Formula & Space group & Case & observed & Functional & Volume per atom [Å³/atom] \\
\hline
rhombohedral Al2As3In2Sb & R3m, no. 160 & - & - & PET-MAD-S 1.6 (machine-learned potential) & 27.0 \\
monoclinic tungsten tantalum vanadium carbide (W2TaVC2) & Cm, no. 8 & - & - & MS-PBEl & 12.4 \\
BeHg3Se2Te2 & Pmm2 & - & - & r2SCAN+rVV10 & 28.4 \\
tetragonal hafnium tin lead arsenide (Hf4SnPbAs6) & I-42m, no. 121 & (100) plane strained biaxially by -0.8% & - & r2SCAN & 20.2 \\
BiSbS3 & Pmn21 & - & - & PET-OMAD-S+D3(BJ) (machine-learned potential) & 22.4 \\
tetragonal intermetallic Ba2SrSc & P4mm, no. 99 & - & - & OFR2 & 47.5 \\
RhCu2Sn & C2/m & - & - & MACE-MPA-0 (machine-learned potential) & 14.6 \\
monoclinic Br3ClGe2Y4 & Cm, no. 8 & - & - & r2SCAN+D3(BJ) & 28.3 \\
tetragonal intermetallic MoMnFeAl & P4mm, no. 99 & (100) plane strained biaxially by +2.4% & - & HSE06 & 12.7 \\
magnesium aluminum oxide spinel & Fd-3m, no. 227 & -0.8% [110] uniaxial strain & unstrained MgAl2O4 (Fd-3m): volume 9.45 Å³/atom (diffraction) & PET-MAD-S 1.6 (machine-learned potential) & 9.4 \\
trigonal rubidium thallium sulfide (RbTlS) & P3m1, no. 156 & - & - & SevenNet-0 (machine-learned potential) & 40.1 \\
Rb2CaZnF6 & Fm-3m & - & - & r2SCAN & 15.7 \\